Computed values

DFT-r2SCAN run on antiperovskite Sc3SnC finished: volume = 18.6 Å³/atom
PET-OMat-S (machine-learned potential) run on orthorhombic YVO3, started as P21/c finished: volume = 11.7 Å³/atom [experiment: volume = 11.14 Å³/atom (diffraction)]
DFT-PBEsol run on Li2TaNbO6 (R-3), +1.2% biaxial strain in the (0001) plane finished: volume = 10.7 Å³/atom
DFT-r2SCAN run on AgInS2 (silver indium sulfide) (Aem2) finished: volume = 24.8 Å³/atom [experiment: AgInS2 (R-3m): volume = 19.76 Å³/atom (diffraction)]
DFT-PBE run on Ag2In (P6_3/mmc) finished: volume = 19.7 Å³/atom
PET-OMat-S (machine-learned potential) run on PtNi3Si4 (Pm), -1% biaxial strain in the (001) plane finished: volume = 12.8 Å³/atom
PET-OMat-S (machine-learned potential) run on Sn4S3Se (R-3m), at 1.5 GPa finished: volume = 25.0 Å³/atom
PBE+D3(BJ)+SOC run on rocksalt cesium iodide, +1.5% biaxial strain in the (001) plane finished: volume = 58.6 Å³/atom [experiment: unstrained CsI (Pm-3m): volume = 47.62 Å³/atom (diffraction)]
DFT-PBE run on W3MoSi8 (C2/m) finished: volume = 13.7 Å³/atom
Stillinger-Weber (force field) run on 15R-zinc sulfide finished: volume = 19.7 Å³/atom [experiment: volume = 19.85 Å³/atom (15-layer polytype, diffraction)]
MEAM (force field) run on MnFeNi2 (I-4m2), +1.2% biaxial strain in the (001) plane (remark: not the ground state) finished: volume = 11.7 Å³/atom
DFT-PBE run on MgCd4Te5 (Imm2), +1.2% biaxial strain in the (010) plane finished: volume = 36.4 Å³/atom
MACE-MPA-0+D3(BJ) (machine-learned potential) run on AlCl3 (C2/m), -0.75% biaxial strain in the (001) plane finished: volume = 22.7 Å³/atom [experiment: unstrained AlCl3 (C2/m): volume = 22.09 Å³/atom (diffraction)]
DFT-PBEsol run on ScInN2 (P-6m2), +3.6% uniaxial strain along [0001] finished: volume = 14.2 Å³/atom
DFT-PBE run on Heusler LiAg2In (Fm-3m), -1% uniaxial strain along [111] finished: volume = 18.3 Å³/atom [experiment: unstrained LiAg2In (Fm-3m): volume = 17.72 Å³/atom (diffraction)]
DFT-PBEsol run on Ti2Nb2CN3 (Pmmm), -1% biaxial strain in the (100) plane finished: volume = 10.0 Å³/atom